Simulation summary

Crystal; Space group; System; experiment; Method; Remark; Theoretical bandgap [eV]
LiVPtZn; F-43m; -; -; HSE06; doubtful: a missing or small moment may come from starting with too little spin, or none; 0.82
BaOsGeO6; P-31m; -; -; TM; -; 0.00
scheelite-type lutetium vanadate; -; [001]–[100] shear strain: +2.25%; unstrained LuVO4 (I41/amd): band gap = 3.79 eV (normal-incidence reflectance maximum); PBEsol; -; 2.50
BiAs3Se6; P21/m; +1.5% biaxial strain in the (001) plane; -; PBEsol; -; 0.47
18R-stannic selenide; R-3m; -; SnSe2 (trigonal, P-3m1): band gap = 0.97 eV (indirect); HSE06+D3(BJ); -; 1.30
Ga4Al2As3Sb3; P3m1; +3% biaxial strain in the (0001) plane, other dimensions held; -; WC; -; 0.00
HfMn2As2; I4/mmm; on the lattice of HfMn2P2; -; HSE06; -; 0.00
Cd2Mg3S3Se2; Imm2; -1.6% biaxial strain parallel to (010); -; HSE06; -; 2.77
VMo8; I4/mmm; -; -; HSE06; -; 0.00
Cd4SSe2Te; Amm2; 8 GPa; -; HSE06; -; 1.25
Pd3Ni3Ag2AuSn6; R3; -1% biaxial strain parallel to (10-10); -; HSE06; -; 0.00
BaPdPO6; P312; -; -; HSE06; -; 0.00
K4Cd4As2BiSb; I4mm; -2.4% biaxial strain parallel to (110); -; HSEsol; -; 0.47
Zn3HgSe4; Pmm2; ordered variant in Pmm2; -; HSE06; -; 1.49
tricalcium divanadate; C2/m; uniaxial [010] strain of -0.75%; unstrained Ca3V2O8 (R3c): optical gap = 3.5 eV (fundamental absorption boundary, optical absorption); evGW@r2SCAN; -; 6.99
In3Al2P2Sb3; R3m; uniaxial [1-100] strain of +2.4%; -; r2SCAN50; -; 2.15